Calculated properties

When Mn2Ti2O7 (space group C2/m) is calculated with PBE+U, the mean atomic volume is 12.9 Å^3/atom. We ran r2SCAN on MgZnO2 (space group P-4m2) and found that its mean atomic volume is 11.8 Å^3/atom. When Al2B2N3As (space group R3m, rhombohedral) (P = 2 GPa) is calculated with PBE+D3(BJ), the a-axis lattice constant is 2.744 Å, the lattice constant c is 36.70 Å, the density is 4.008 g/cm^3, the ⟨d_NN⟩ is 1.739 Å, the distance from arsenic to the closest atom in its first coordination shell is 2.169 Å and the longest As bond length in the first coordination shell is 2.169 Å. We ran MACE-MPA-0 (machine-learned potential) on marcasite-type OsAs2 (+1.5% (010) biaxial strain, out-of-plane dimension fixed) and found that its minimum optical phonon frequency ω_min at the Γ point (imaginary modes negative) is 113.0 cm^-1. We ran PBE+D3(BJ) on demicheleite-(Cl) (BiSCl) (space group Pnma) and found that its mean atomic volume is 25.3 Å^3/atom. As measured, BiSCl (Pnma) has a volume of 25.33 Å³/atom (diffraction). When a 2D sheet of Ge3S5Te (fixed Hf3S5Te cell) is calculated with PBE (remark: doubtful), the work function Φ is 5.71 eV. When indium metal (In) (space group R-3m, rhombohedral) is calculated with LDA, the mean atomic volume is 24.9 Å^3/atom. In the lab, In (I4/mmm) shows a volume of 25.49 Å³/atom (diffraction). We ran HSE06@PBE on AlGa2PAs2 (space group Imm2, orthorhombic) and found that its computed minimum direct energy gap is 1.838 eV.